DFT results

## BaCo₂F₆ (P3̄1m)
PBEsol results
average volume per atom: 15.3 Å³/atom

## Ni₄InSb (Cmcm)
v2-sregTM results
density of states within about 0.4 eV of the Fermi energy: 0.661 states/eV per atom

## LaZn₂GaGe (Imm2)
PET-MAD-S 1.6 (machine-learned potential) results
remark: without LO-TO splitting
highest optical phonon frequency at Γ: 213 cm^-1

## W₂Mo₅CrN₈ (P3m1)
PET-OMat-S (machine-learned potential) results
enthalpy of formation: -0.44 eV atom⁻¹

## Ca₂LaRuO₆ (Pc), chlorine dopant on an oxygen site (ClO) (site 4 of 6), 1 in 24
PBEsol results
remark: not the ground state
calculated largest gap near EF: 0.279 eV
calculated energy gap between occupied and unoccupied states: 0.000 eV

## Mg2Sn2PAs3 (C2), Pb substituting for Sn, 1 in 8
HSE06 results
calculated largest gap near EF: 1.256 eV
calculated energy gap between occupied and unoccupied states: 1.256 eV

## PbSiGe₂ (Amm2)
vdW-DF2 results
average volume per atom: 30.1 Å³/atom

## SrLa2 (P-3m1), (10-11) surface, 12.4 Å film
vdW-DF-C09 results
density of states within about 0.2 eV of the Fermi energy: 1.506 states/eV per atom

## Ba₂LaTaO₆ (C2/m), scandium dopant on a tantalum site (ScTa), 1 in 4
r2SCAN+rVV10 results
energy of substitution: 4.73 eV

## Ag₂HgSiS₄ (Pmn2₁), antimony dopant on a mercury site (SbHg), 1 in 4
PBE0-1/3 results
calculated largest gap near EF: 2.404 eV
calculated energy gap between occupied and unoccupied states: 2.404 eV
net spin magnetization integrated over the cell: 1 μ_B
maximum site-projected spin moment: 0.324 μ_B

## LaCoPdSb₂ (P4/nmm)
LDA results
density of states within about 0.2 eV of the Fermi energy: 0.533 states/eV per atom

## (010) BeGeN₂ surface (Pna2₁), 8.9 Å film
HISS+SOC results
calculated bandgap: 4.53 eV
observed: bulk BeGeN2 (Pmc21): band gap = 4.9 eV (powder, diffuse reflectance)